First-principles data

crystal	space group	case	method	remark	result	measured
indium gallium nitride In5GaN6	#156	(0001) in-plane biaxial strain of +1.5%	PBEsol	-	average volume per atom 15.1 Å³/atom	-
indium gallium aluminum antimonide InGaAlSb3	#44	(100) in-plane biaxial strain of -1%	PBEsol	without LO-TO splitting	highest-frequency Γ mode without LO–TO splitting 320 cm^-1	-
Cu2Mn3SbO8	R-3m	-	PBE+U	-	average volume per atom 11.9 Å³/atom	-
In2GaAl3N6	Cm	-	PET-MAD-S 1.6 (machine-learned potential)	-	average volume per atom 12.1 Å³/atom	-
Ga5BAs6	#156	-	PET-OMat-S (machine-learned potential)	-	elastic stiffness coefficient c44 36.77 GPa; Hill-averaged Poisson ratio 0.243; H_V (empirical estimate) 6.149 GPa; polycrystalline P-wave velocity 4.867 km/s; transverse acoustic velocity v_T in polycrystalline form 2.837 km/s; Debye temperature derived from elastic moduli 333.8 K	-
Fe2Co2Pd3 intermetallic	#107	-	LDA	-	density of electronic states g(E) within roughly 0.2 eV on either side of the Fermi level 0.931 states/eV per atom; DOS spin polarization near E_F -66.72 %; maximum local spin moment 2.882 μ_B	-
Ru5Rh intermetallic	#25	uniaxial [100] strain of +4.5%	PBE	-	maximum first-shell Ru–neighbour separation r_max 2.845 Å; average lateral strain -1.028 %	-
MoSeTe	#187	(0001) in-plane biaxial strain of -3%	rev-vdW-DF2	-	mean biaxial stress (tension positive) -6.142 GPa	-
scandium tantalum oxide ScTaO4	#115	-	PBEsol	-	cell parameter a 3.486 Å; c lattice constant 5.147 Å; theoretical density 7.698 g/cm^3; average nearest-neighbor distance ⟨d_NN⟩ 2.015 Å; closest interatomic contact involving tantalum 1.978 Å	-
lanthanum yttrium gallium oxide LaYGa2O6	#123	-	PBEsol	-	effective mass of electrons 0.54 mₑ	-
IrPtCoAl3 intermetallic	#99	-	PBEsol	-	average volume per atom 13.1 Å³/atom	-
C	#227	(001) in-plane biaxial strain of -3%	r2SCAN	-	direction-averaged hole mass m_h (harmonic mean) 0.303 mₑ	unstrained C (diamond, Fd-3m): hole mass = 1.1 m_e (300 K)
Al3AsSb2	#156	(10-10) in-plane biaxial strain of -2%	PBE+D3	-	direction-averaged hole mass m_h (harmonic mean) 0.194 mₑ	-
AgNiAsBr	#160	pressurized to 4.5 GPa	PBE	-	computed bandgap 0.00 eV	-
zincblende HgSe	#216	(111) in-plane biaxial strain of -2.4%	LDA	-	softest optical mode frequency at q = 0 (negative if unstable) 142.4 cm^-1	-
SbGaNAs	#25	-	PBE	-	softest optical mode frequency at q = 0 (negative if unstable) 84.81 cm^-1	-
calcium magnesium hydride CaMg3H8	#71	pressurized to 6 GPa	r2SCAN0	-	computed bandgap 4.65 eV	-
niobium tungsten titanium oxide NbW2TiO8	#65	-	PBE	-	density of electronic states g(E) within roughly 0.4 eV on either side of the Fermi level 0.422 states/eV per atom	-
3R-MoS2	#160	(0001) in-plane biaxial strain of +1.5%	GW (G₀W₀@PBE)	-	computed bandgap 1.09 eV	-
RuGa2 intermetallic	#70	-	PBEsol	-	isotropic shear modulus μ (Hill approximation) 98.70 GPa; Young's modulus (Voigt–Reuss–Hill average) 250.5 GPa; Hill-averaged Poisson ratio 0.269; polycrystalline P-wave velocity 5.704 km/s; transverse acoustic velocity v_T in polycrystalline form 3.206 km/s; Debye temperature derived from elastic moduli 442.1 K	Debye temperature = 450 K (orthorhombic TiSi2 type, ceramic, from elastic constants, ultrasonic pulse echo)
TeMoO6	#127	pressurized to 20 GPa	r2SCAN	-	average volume per atom 11.6 Å³/atom	-
strontium tin titanium oxide Sr2SnTiO6	#123	pressurized to 3 GPa	PBEsol	-	computed bandgap 2.96 eV	-
LaFeNi4	P-6m2	+2.4% biaxial strain in the (11-20) plane, other dimensions held	LDA	-	total magnetic moment per atom 0.66 μ_B/atom	-
hafnium tungsten tantalum oxide HfW2TaO8	#10	-	PBEsol	-	mean bond length between the Ta site and its 6 nearest neighbours 2.056 Å	-
δ2-MoN	-	(0001) in-plane biaxial strain of +2.25%	PBE	-	average volume per atom 10.4 Å³/atom	unstrained MoN (P63mc): volume = 10.01 Å³/atom (diffraction)
strontium titanium ruthenium oxide Sr2TiRuO6	#87	uniaxial [001] strain of +3%	PBEsol	-	density of electronic states g(E) within roughly 0.2 eV on either side of the Fermi level 0.276 states/eV per atom; DOS spin polarization near E_F -60.59 %; maximum local spin moment 1.339 μ_B; ΔE vs. the undeformed cell 7.513 meV per atom; applied uniaxial stress (σ > 0 for tension) 6.928 GPa	-
tantalum zirconium carbide TaZr3C4	#187	-	LDA	-	formation energy -0.61 eV atom⁻¹	-
SnGeSi	P-3m1	-0.75% uniaxial strain along [11-20]	PET-OMAD-S (machine-learned potential)	-	ΔE vs. the undeformed cell 0.351 meV per atom; applied uniaxial stress (σ > 0 for tension) -0.610 GPa	-
rutile SnO2	-	uniaxial [001] strain of -0.8%	PBE	-	computed bandgap 1.13 eV	SnO2 (P42/mnm): band gap = 3.5 eV (n-type electrode)
ZrWTe8	P422	+1.2% biaxial strain in the (001) plane	PBEsol	doubtful	density of electronic states g(E) within roughly 0.2 eV on either side of the Fermi level 0.295 states/eV per atom	-
Ga3PAs2	#119	using the Al3PAs2 cell parameters	PBE	doubtful	static dielectric constant 15.2	-
zirconium niobium hydride ZrNb2H4	#88	-	PBEsol	doubtful: it includes the strain energy of another functional's geometry	formation energy -0.48 eV atom⁻¹	-